Calculated properties

Hf2PdAg (space group Fm-3m) by MACE-MPA-0 (machine-learned potential) -> B_0 121 GPa
AgAsF4 (space group #123) by SevenNet-l3i5 (machine-learned potential) -> formation energy per atom -1.58 eV per atom
BaCa2Al (space group P4/mmm), on the lattice of BaCa2Mg by HISS+SOC -> mean Fermi velocity ⟨v_F⟩ 3.695 10⁵ m/s
InMnNO (space group #26) by PBEsol+DMFT (remark: not the ground state; doubtful: the run may have ended in a false, metastable or unconverged electronic or spin state) -> theoretical band-gap energy 0.00 eV
rock-salt strontium monoselenide, -2.4% biaxial strain in the (001) plane by r2SCAN+D3(BJ) -> elastic strain energy 16.23 meV/atom, mean biaxial stress (tension positive) -3.475 GPa
In3Hf2Mg (space group #10) by LDA -> near-Fermi-level density of states (DOS, window half-width ≈ 0.4 eV) 0.402 states/eV per atom
ferric niobate (FeNbO4) (space group #22) by HSE06 -> theoretical band-gap energy 2.85 eV [observed: FeNbO4 (alloy, Pbcn): band gap 2.08 eV (photoelectrochemical spectral response)]
InPd2Au3 (space group #187) by r²SCAN -> near-Fermi-level density of states (DOS, window half-width ≈ 0.2 eV) 0.372 states/eV per atom
SnCu4Zr (space group #216) by LDA -> near-Fermi-level density of states (DOS, window half-width ≈ 0.2 eV) 0.907 states/eV per atom
Cs2TeBr4I2 (space group #12) by PET-OMAD-S+D3(BJ) (machine-learned potential) -> arithmetic mean of the Voigt and Reuss shear moduli 8.72 GPa, VRH Young's modulus 22.71 GPa, Poisson's ratio (Hill) 0.303, v_L (polycrystal) 2.468 km/s, isotropic aggregate V_S 1.313 km/s, Debye temperature derived from elastic moduli 133.2 K
BeCd4Te5 (space group I-4) by PBEsol -> V/N 31.2 Å³/atom
PtNb4 (space group #87) by PET-OMat-S (machine-learned potential) -> arithmetic mean of the Voigt and Reuss shear moduli 58.19 GPa, VRH Young's modulus 158.1 GPa, C11 269.2 GPa, C12 137.9 GPa, C13 151.3 GPa, C33 254.8 GPa
AlAuO2 (space group #33) by HSE06 -> V/N 15.6 Å³/atom
Ti5Ir (space group Cmmm) by PET-OMat-S (machine-learned potential) -> B_0 131 GPa
In4N2PAs (space group #25) by r²SCAN -> V/N 20.8 Å³/atom
VTe2 (space group P-6m2), +2% biaxial strain in the (0001) plane by r2SCAN-L -> net magnetization 0.33 μB per atom
ordered Ti2Mg0.5Cd0.5 (space group #65) by MS-B86bl -> V/N 18.5 Å³/atom
Al2InNAs2 (space group #119) by SCAN+rVV10 -> theoretical band-gap energy 0.00 eV
HfSSe (space group #186) by rVV10 -> V/N 24.5 Å³/atom
Ta3N5 (space group Cmcm) by r²SCAN -> total (electronic + ionic) dielectric constant 42.6
tetragonal molybdenum monoboride, +0.8% biaxial strain in the (100) plane by r²SCAN (remark: without LO-TO splitting) -> highest Γ-point phonon frequency 674 1/cm
TiNbGaAl (space group Pmmm), -2% biaxial strain in the (100) plane by HSE06 -> V/N 15.7 Å³/atom
Cs4H4SeS3 (space group #8) by PBEsol -> largest normal-mode wavenumber at the simulation cell's Brillouin-zone center 2571 1/cm
AlIn3PSb3 (space group #156), on the lattice of In3AlPAs3 by optB86b-vdW -> near-Fermi-level density of states (DOS, window half-width ≈ 0.2 eV) 0.111 states/eV per atom